First-principles data

formula  space group  system  experiment  theory  remark  result
BaCuAs  P-6m2  -  -  GGA-PBEsol  -  bulk elastic modulus 59 GPa
ZnO  -  -  band gap 3.4 eV  HSEsol  -  calculated min. direct gap 2.404 eV
PbCaLi2O4  I-42m  -  -  GGA-PBEsol  -  hole effective mass mh* harmonically averaged over directions 3.488 m0; c11 194.9 GPa; c12 53.03 GPa; c13 45.16 GPa; c33 60.70 GPa
AgCs2SbCl6 double perovskite  Fm-3m  -  -  MS2  -  hole effective mass mh* harmonically averaged over directions 0.403 m0
MoNbCSi  P3m1  lattice parameters set to WMoCSi values  -  GGA-PBEsol  doubtful  room-temperature resistivity 88.2 μΩ cm
InAlO3  R3m  +2.4% biaxial strain in the (0001) plane  -  r²SCAN  doubtful  hole effective mass mh* harmonically averaged over directions 1.649 m0
InBPSb  R3m  +3% biaxial strain in the (0001) plane  -  GGA-PBEsol  -  Voigt–Reuss–Hill shear modulus 42.95 GPa; VRH-averaged elastic modulus E 104.8 GPa; c11 116.7 GPa; c12 27.67 GPa; c13 28.86 GPa
Al2Nb4CN  P-3m1  -  -  r²SCAN  -  lowest q = 0 optical phonon frequency ν_opt (minus sign if imaginary) 85.69 cm-1
beta-brass (ZnCu)  Pm-3m  under biaxial strain of +2% in the (111) plane  -  MACE-MPA-0 (machine-learned potential)  without LO-TO splitting  ω_max(Γ) 192 cm-1
Ge5C3  P-43m  -  -  GGA-PBEsol  -  theoretical density 5.795 g/cm3; mean NN distance 2.080 angstrom; unit cell dimension a 4.854 angstrom; Ge–neighbour distance averaged over the 4 closest atoms 2.138 angstrom; C–neighbour distance averaged over the 4 closest atoms 2.054 angstrom
CuRu3  P-6m2  -  -  MACE-MPA-0 (machine-learned potential)  -  ΔHf 0.15 eV/atom
rock-salt LiCl  Fm-3m  -  volume 17.00 Å³/atom (diffraction)  LDA  -  volume per atom 15.5 Å^3/atom